Simulation summary

Compound & Space group & Case & Theory & Remark & net magnetic moment μ [Bohr magnetons per atom] & experiment \\
\hline
ZnPd$_{4}$Co & P4/mmm, tetragonal & under 3 GPa pressure & PBEsol+SOC & - & 0.45 & - \\
Li$_{7}$Co & Fm$\bar{3}$m, cubic & - & PBEsol & not the ground state & 0.09 & - \\
Fe6AlSnC2 & P4/mmm & P4/mmm order with 33% unlike pairs & HSE06 & - & 1.27 & - \\
langasite-type Sr$_{3}$Fe$_{3}$Si$_{2}$NbO$_{14}$ & - & parallel (FM) spin order & PBEsol & - & 0.65 & - \\
CrCs$_{2}$ClBr$_{5}$ & I4mm, tetragonal & biaxially strained by -1.2% in the (001) plane & SOGGA & - & 0.23 & - \\
FeCaSrN$_{2}$ & C2/m, monoclinic & - & PBEsol & not the ground state & 0.40 & - \\
IrRhMnHf & P$\bar{4}$2m, tetragonal & - & SCAN+rVV10 & - & 1.25 & - \\
L12 Ni$_{3}$Pt & Pm$\bar{3}$m, cubic & uniaxial [110] strain of -1.5% & optPBE-vdW & - & 0.59 & unstrained Ni3Pt (Cu3Au type, Pm-3m): saturation moment per atom = 0.415 μB (0 K, ordered state) \\
GaFeO$_{3}$ & P6$_{3}$/mmc, hexagonal & parallel (FM) spin order & r2SCAN-L & - & 1.00 & GaFeO3 (orthorhombic Pc2_1n, Pna21): saturation moment per atom = 0.09 μB (ceramic, 5 K, vibrating sample magnetometry) \\
Ni$_{2}$Co$_{3}$V & C2/m, monoclinic & - & PBEsol & doubtful & 0.49 & - \\
SnNi$_{4}$SiO$_{8}$ & F$\bar{4}$3m, cubic & parallel (FM) spin order & LDA & - & 0.57 & - \\
IrBaGeO$_{6}$ & P312, trigonal & - & TM & - & 0.31 & - \\
CrPt6Au & P4/mmm & spins alternating (110) planes & PBEsol & - & 0.00 & - \\
Pd$_{4}$PtFe$_{5}$ & Cmmm, orthorhombic & - & LDA & - & 1.62 & - \\
Co$_{2}$Al$_{3}$Ru & P3m1, trigonal & - & r2SCAN & - & 0.74 & - \\
Fe$_{2}$CaSi$_{2}$ & I4/mmm, tetragonal & uniaxial [001] strain of -3% & HSE06 & - & 1.10 & - \\
half-Heusler BiPtTb & - & - & BEEF-vdW & - & 1.96 & - \\
C$_{14}$H$_{12}$CoN$_{2}$O$_{10}$ & P$\bar{1}$, triclinic & under 2 GPa pressure & rVV10 & - & 0.08 & - \\
CrNaRb$_{2}$I$_{6}$ & P$\bar{3}$m1, trigonal & - & HSE06 & - & 0.30 & - \\
CeCuHf2N4 & Cmcm & +1.6% biaxial strain in the (001) plane & r2SCAN & - & 0.09 & - \\
Co$_{2}$Fe$_{3}$Rh$_{2}$Ir & Fmmm, orthorhombic & - & SOGGA & - & 1.30 & - \\
VTiHfTe$_{6}$ & P3m1, trigonal & - & PBEsol+SOC & - & 0.14 & - \\
CuIrO$_{4}$ & Cmmm, orthorhombic & - & LDA & - & 0.00 & - \\
CrTi$_{2}$CN$_{2}$ & Fmm2, orthorhombic & under 8 GPa pressure & PBEsol & - & 0.00 & - \\